Calculations on Au substituting for Si (site 1 of 2) in B3Si in Imma (1 in 16) with HLE16 yield a theoretical largest gap near E_F of 1.297 eV and a theoretical gap between the highest occupied and lowest unoccupied levels of 0.000 eV. As measured, undoped B3Si (Imma) has a band gap of 2.0 eV (diffuse reflectance).
Calculations on La2Pt3HfGe4 in P-4m2 with PET-MAD-S 1.6 (machine-learned potential) yield an E_form of -1.01 eV/atom.
Calculations on Rh substituting for Nb in KNbO3 in Pm (1 in 6) with sX-LDA (remark: doubtful) yield a theoretical largest gap near E_F of 1.542 eV.
With PET-MAD-S 1.6 (machine-learned potential), we obtain for neutral antisite Ir on the La sublattice (Ir_La) in LaIrSbO in P4/nmm (vs. pure elements, 32 atoms/cell) a formation energy of 7.03 eV.
With HSE03, we obtain for a substitutional Cu impurity at the Li site (Cu_Li) in ferroelectric LiNbO3 (1/8 substitution) a theoretical largest gap near E_F of 2.728 eV and a theoretical gap between the highest occupied and lowest unoccupied levels of 2.728 eV. As measured, undoped LiNbO3 (R3c) has an optical gap of 3.8 eV (optical absorption).
Calculations on Au3Sn2Sb2 in P-1 with OFR2 yield a mean atomic volume of 23.9 Å³ per atom.
Calculations on the neutral Ga vacancy (V_Ga) (site 1 of 3) in Co6Ga5Ge in Cmmm (36-atom host supercell) with DFT (LDA) (remark: doubtful: the smearing may have much effect on the result) yield a total magnetic moment per cell of 0.003 Bohr magnetons and a maximum local spin moment of 0.001 Bohr magnetons.
Calculations on a sheet of FeC6Sn2N6 in P-3 (2 layers) with revTPSS yield an average electron effective mass of 2.50 m_e.
With DFT-r2SCAN, we obtain for neutral antisite Ge on the Ni sublattice (Ge_Ni) (4-fold site) in La2Ni3GaGe4 in P-4m2 (30-atom host supercell) a mean outward relaxation of the nearest neighbours around the defect of 0.145 Å and a greatest distance moved by any host atom of 0.182 Å.
Calculations on the (100) facet of BaAuSn3 in I4mm (slab thickness = 5.0 Å) with DFT-PBEsol yield an E_surf of 0.56 J/m^2.
With r2SCAN+rVV10+SOC, we obtain for the (110) facet of LaInPo2 in Amm2 (slab thickness = 9.7 Å) (remark: doubtful: it includes the strain energy of another functional's geometry) an E_surf of 0.55 J/m^2.
With optB86b-vdW, we obtain for a substitutional As impurity at the O site (As_O) (next to 1 Bi and 2 Mg) in MgBi2O4 in C2/m (1/16 substitution) a total magnetic moment per cell of 0.999 Bohr magnetons and a maximum local spin moment of 0.306 Bohr magnetons.
Calculations on a (110) slab of MnFeAl2 (film thickness ~8 Å) with DFT-r2SCAN (remark: doubtful) yield a N(E) within ~0.2 eV of E_F of 0.522 states/eV per atom, a near-E_F spin polarization of -27.95 % and a maximum local spin moment of 3.440 Bohr magnetons.
Calculations on Te substituting for Se (next to 3 Ba and 3 La) in BaLa2Se3 in P-3m1 (1 in 12) with AM05 yield a N(E) within ~0.4 eV of E_F of 0.454 states/eV per atom.
Calculations on a two-dimensional (2D) nanosheet of 1T-TiS2 (1L nanosheet) with r2SCAN+D3(BJ) yield an EA of 5.75 eV.
With DFT-r2SCAN, we obtain for SrCo2O3 in Cmmm a unit-cell edge length b of 11.36 Å, a unit-cell parameter c of 3.572 Å, a ρ of 5.386 g cm⁻³, an average nearest-neighbor distance of 1.978 Å and an average bond length from Sr to its 8 closest atoms of 2.644 Å.
Calculations on a substitutional Sb impurity at the Zn site (Sb_Zn) in CdZnGeO4 in Imma (1/4 substitution) with DFT-PBEsol yield a substitution energy E_sub of 2.50 eV.
With DFT-PBEsol, we obtain for Cd2Al3InO8 in R-3m a theoretical band gap of 1.89 eV.
Calculations on Ag5InSn in C2/c with DFT-PBEsol yield a N(E) within ~0.4 eV of E_F of 0.252 states/eV per atom.
With DFT (LDA), we obtain for a substitutional As impurity at the Te site (As_Te) (site 4 of 6) in Sc2BiSbTe6 in P1 (1/18 substitution) (remark: doubtful: the moment doesn't fit the electron count, so bands are partly filled on this k-mesh) a theoretical largest gap near E_F of 0.620 eV and a theoretical gap between the highest occupied and lowest unoccupied levels of 0.000 eV.
With optB88-vdW, we obtain for Ba substituting for Sr in Sr2Pd4GeAs3 in C222 (1 in 6) a N(E) within ~0.4 eV of E_F of 0.528 states/eV per atom.
With optPBE-vdW, we obtain for the (110) surface of UTi2O6 in C2/m (13.7 Å film) (remark: doubtful) a N(E) within ~0.2 eV of E_F of 0.569 states/eV per atom and a near-E_F spin polarization of 92.21 %.
With DFT-r2SCAN, we obtain for Ba4AgGe in C2/c an E_form of -0.34 eV/atom.
With DFT-PBEsol, we obtain for YPd2ZnGa2 in P-3m1 a mean atomic volume of 17.1 Å³ per atom.